Computed values

InCaAsSe [R3m]
functional: SevenNet-0 (machine-learned potential)
remark: without LO-TO splitting
highest Γ-point phonon frequency: 198 cm⁻¹

rock-salt HgSe [Fm-3m]
functional: HSE12s
average volume per atom: 23.5 A^3/atom
expt.: HgSe (F-43m): volume = 28.07 Å³/atom (diffraction)

carbon dioxide phase III, +1.2% axial strain in the [100] direction
functional: HSE06+D3
CBM effective mass: 0.71 mₑ

LaRu12 [I4/mmm]
functional: PBEsol+DMFT
theoretical bandgap: 0.00 eV

CuPt4Ni3 [I4/mmm]
functional: BEEF-vdW
average volume per atom: 13.8 A^3/atom

Nb4TaHfB8 [C2/m], +2.25% equibiaxial strain in (001), other strain components zero
functional: DFT-r2SCAN
density of states within about 0.4 eV of the Fermi energy: 0.253 states/eV per atom
strain energy per atom: 22.49 meV atom⁻¹
⟨σ_∥⟩ (tension positive): 14.47 GPa

Ni2VZrGe4 [P4mm], at the lattice parameters of ZrTiNi2Ge4
functional: PBEsol+DMFT
maximum PM-phase persistent d-shell moment: 0.652 μB
max. instantaneous d moment: 2.036 μB
quasiparticle mass enhancement: 1.414

PbMg6O8 [Fm-3m]
functional: MACE-MPA-0 (machine-learned potential)
remark: without LO-TO splitting
highest Γ-point phonon frequency: 565 cm⁻¹

PtLa [P6_3/mmc]
functional: HISS
B_0: 88 GPa

CS2 (carbon disulphide) [Pnma]
functional: rVV10
average volume per atom: 25.0 A^3/atom

Mo3Se2S2 [C2/m]
functional: MACE-MPA-0 (machine-learned potential)
E_f: -0.50 eV/atom

CrNiF5 [C2/c]
functional: vdW-DF-C09
largest on-site spin moment: 2.712 μB